First-principles data

Experimentally, AuZn (Pm-3m) has a formation enthalpy of -46.1 kJ/mol (298 K). DFT-r2SCAN gives B2 AuZn (Pm-3m) a ΔH_f of -0.2 eV atom⁻¹.
DFT-r2SCAN gives Pd5Au5Zn2 (C2/m) a ΔH_f of -0.3 eV atom⁻¹.
DFT-r2SCAN predicts that VPd8Cu2 (C2/m, #12) has a ΔH_f of -0.2 eV atom⁻¹.
r2SCAN+U predicts that Sr3Co2RuO9 (P1, #1) has a ΔH_f of -2.0 eV atom⁻¹.
Experimentally, Rb2S (Fm-3m) has a formation enthalpy of -362 kJ/mol (298 K, thermochemical tables). r2SCAN+rVV10 predicts that Ni2In-type Rb2S has a ΔH_f of -1.2 eV atom⁻¹.
DFT-r2SCAN gives Ca2MgZn (P4/mmm) a ΔH_f of -0.1 eV atom⁻¹.
DFT-r2SCAN gives Cr2RuRh9 (P4/mmm, #123) a ΔH_f of -0.1 eV atom⁻¹.
DFT-r2SCAN gives Mg2CoRuAs2 (Ibam) a ΔH_f of -0.4 eV atom⁻¹.
DFT-r2SCAN predicts that Na6Be2O5 (P42/mnm, #136) has a ΔH_f of -1.9 eV atom⁻¹.
DFT-r2SCAN gives Ca2InGa (Fm-3m, #225) a ΔH_f of -0.5 eV atom⁻¹.
DFT-r2SCAN gives BaLaInO4 (Pca21, #29) a ΔH_f of -2.8 eV atom⁻¹.
DFT-r2SCAN predicts that CoNi2Pt (Pmm2, #25) has a ΔH_f of -0.1 eV atom⁻¹.
DFT-r2SCAN gives Mg6IrAg5 (Immm) a ΔH_f of -0.2 eV atom⁻¹.
DFT-r2SCAN predicts that Y2MgZrO (P4/mmm) has a ΔH_f of -1.2 eV atom⁻¹.
DFT-r2SCAN predicts that La4Ni2Cu (Cc) has a ΔH_f of -0.2 eV atom⁻¹.
DFT-r2SCAN predicts that Sc6IrIn5 (Immm, #71) has a ΔH_f of -0.6 eV atom⁻¹.